At the r2SCAN meta-GGA level, the Cr<sub>Fe</sub> defect in Fe<sub>3</sub>ZrB<sub>2</sub> (No. 191) (1 in 18) shows an energy of substitution of 0.12 eV.

At the DFT (PBEsol) level, the (100) surface of Ni3Cu (Imm2) (4.9 Å film) shows a surface formation energy of 2.56 J m⁻².

At the r2SCAN+SOC level, Pd<sub>2</sub>LaBaP<sub>2</sub>(11-20) surface (No. 164) (4.2 Å film) shows a vacuum work function of 3.10 eV.

According to DFT (PBEsol), TaTe<sub>4</sub> (No. 124) has a volume of 28.5 Å³/atom. In the lab, TaTe4 (P4cc) shows a volume of 28.89 Å³/atom (diffraction).

According to HSE06 hybrid DFT, Sn<sub>6</sub>InNi<sub>4</sub> (No. 121) has an average DOS within approximately ±0.4 eV of the Fermi level of 0.382 states/eV per atom.

At the mBEEF level, a (100)-oriented film of PdRhBaSb<sub>2</sub> (about 9 Å thick (on the ordered crystal's own axes), with Ir for the outermost Rh) shows a vacuum work function of 4.00 eV.

At the vdW-DF-C09 level, BiMgS<sub>2</sub>Br(100) surface (No. 12) (18.9 Å film) (remark: doubtful: it includes the strain energy of another functional's geometry) shows a surface formation energy of 0.65 J m⁻².

According to HSE06 hybrid DFT, In<sub>3</sub>CuCo(11-20) surface (No. 156) (8.8 Å film) has a vacuum work function of 4.32 eV.

According to HSE06 hybrid DFT, Sn<sub>2</sub>BaGe (No. 121) has an average DOS within approximately ±0.4 eV of the Fermi level of 0.403 states/eV per atom, a polycrystalline shear modulus in the Voigt-Reuss-Hill approximation of 21.70 GPa, a VRH-averaged elastic modulus E of 54.81 GPa, a maximum phonon frequency at Γ (simulation cell) of 173.8 cm-1, a polycrystalline Poisson's ratio ν (Hill average) of 0.263 and a longitudinal wave speed c<sub>L</sub> in a polycrystal of 3.264 km s⁻¹.

According to TASK, the Ir<sub>Zn</sub> defect (site 1 of 8) in ZnS (No. 156) (3.12% Ir) (remark: doubtful: the moment doesn't fit the electron count, so bands are partly filled on this k-mesh) has a total spin magnetic moment of the cell of 1.222 Bohr magnetons and a highest spin moment of any atom of 0.787 Bohr magnetons.

At the HSE06 hybrid DFT level, CdNaSbS<sub>3</sub>(110) surface (No. 15) (8.5 Å film) shows a VBM depth below vacuum of 5.22 eV.

According to BLYP, a (110)-oriented film of FeTaZr<sub>2</sub> (about 9 Å thick) (remark: doubtful) has a highest spin moment of any atom of 0.663 Bohr magnetons.

At the r2SCAN meta-GGA level, Sn<sub>3</sub>AlZr<sub>5</sub> (No. 193) shows a unit-cell parameter a of 8.713 Å and a c-axis length of 5.893 Å. In the lab, Sn3AlZr5 (P63/mcm) shows a = 8.655, c = 5.871 Å (diffraction).

According to GAM, RuB<sub>2</sub>(100) surface (No. 59) (5.7 Å film) has a calculated VBM–CBM gap of 0.00 eV. Measurements on bulk RuB2 (Pmmn) find a band gap of 0 eV (a metal, no gap).

At the DFT-LDA level, ordered TaWS<sub>2.5</sub>Se<sub>1.5</sub> (No. 156) shows an average DOS within approximately ±0.4 eV of the Fermi level of 0.347 states/eV per atom.

At the SevenNet-0 (machine-learned potential) level, the neutral F<sub>i</sub> defect in Zn<sub>5</sub>CdSeTe<sub>5</sub> (No. 156) (36-atom cell, from the pure elements) shows an E<sub>f</sub> of -2.26 eV.

According to HSE06 hybrid DFT, Ni<sub>2</sub>AsPO<sub>8</sub> (No. 44) has a highest spin moment of any atom of 1.115 Bohr magnetons.

According to r2SCAN meta-GGA, Pt substituting for Cu (site 2 of 2) in Cu3PSe4 (Pmn21) (1 in 12) has a unit-cell parameter a of 7.646 Å, a lattice parameter b of 6.723 Å, a c-axis length of 6.382 Å and a lattice volume change on a per-atom basis of 0.508 %.

According to r2SCAN+rVV10, Al<sub>5</sub>CoTaTi<sub>3</sub>(110) surface (No. 99) (7.9 Å film) has an average DOS within approximately ±0.2 eV of the Fermi level of 0.477 states/eV per atom and a highest spin moment of any atom of 1.291 Bohr magnetons.

At the SOGGA level, ordered PbS<sub>0.5</sub>Se<sub>0.25</sub>Te<sub>0.25</sub> (No. 166) (remark: doubtful) shows a hole effective mass (harmonic mean over directions) of 0.118 m_e.

At the r2SCAN+D3(BJ) level, the neutral v<sub>S</sub> defect (site 1 of 3) in a sheet of ordered PtS<sub>1.5</sub>Se<sub>0.5</sub> (36-atom cell, from the pure elements) shows an E<sub>f</sub> of 2.22 eV.

According to r2SCAN meta-GGA, the neutral Sn<sub>Zr</sub> defect (14-fold site) in Sn<sub>2</sub>Zr<sub>6</sub>O (No. 128) (36-atom cell) has an average DOS within approximately ±0.4 eV of the Fermi level of 0.676 states/eV per atom.

At the r2SCAN meta-GGA level, LiNa<sub>2</sub>PSe<sub>4</sub>(100) surface (No. 82) (14.2 Å film) shows an EA of 3.93 eV.

At the PBEsol+SOC level, the Zn<sub>Si</sub> defect in Pd<sub>2</sub>NpSi<sub>2</sub> (No. 139) (1 in 10) (remark: not the ground state) shows an average DOS within approximately ±0.4 eV of the Fermi level of 1.448 states/eV per atom, a total spin magnetic moment of the cell of 16.75 Bohr magnetons, a highest spin moment of any atom of 3.138 Bohr magnetons and a highest atom-resolved orbital moment m<sub>L</sub> in absolute value of 3.169 Bohr magnetons.

According to rev-vdW-DF2, the neutral v<sub>Cu</sub> defect (site 3 of 5) in BiSn<sub>5</sub>Cu<sub>5</sub>Au (No. 1) (24-atom cell, from the pure elements) (remark: doubtful: it includes the strain energy of another functional's geometry) has an E<sub>f</sub> of 0.17 eV.

At the r2SCAN meta-GGA level, the neutral v<sub>Ti</sub> defect (site 2 of 2) in IrTi<sub>2</sub>O<sub>5</sub> (No. 12) (48-atom cell, from the pure elements) shows an E<sub>f</sub> of 2.72 eV.

At the HSE06 hybrid DFT level, ZrSc<sub>2</sub>O(10-10) surface (No. 194) (8.2 Å film) shows a calculated VBM–CBM gap of 0.00 eV.

At the SCAN+rVV10 level, Cu<sub>4</sub>AuSc<sub>5</sub>(101) surface (No. 123) (12.7 Å film) shows an average DOS within approximately ±0.2 eV of the Fermi level of 0.679 states/eV per atom.

At the r2SCAN meta-GGA level, a neutral H interstitial in ScPdAuAg (I-4m2) (32-atom cell) shows an average DOS within approximately ±0.4 eV of the Fermi level of 0.353 states/eV per atom.

According to PET-OMat-S (machine-learned potential), the (010) surface of VNbO4 (Pbcn) (11.5 Å film) has a surface formation energy of 1.20 J m⁻².

According to r2SCAN meta-GGA, Ni<sub>3</sub>B (No. 82) has a volume of 9.0 Å³/atom. As measured, Ni3B (Pnma) has a volume of 9.48 Å³/atom (293 K, diffraction).

At the DFT (PBEsol) level, a neutral Ba-on-Na antisite (11-fold site) in Na4BaAs2 (R-3m) (28-atom cell, from the pure elements) (remark: doubtful) shows an E<sub>f</sub> of 0.01 eV.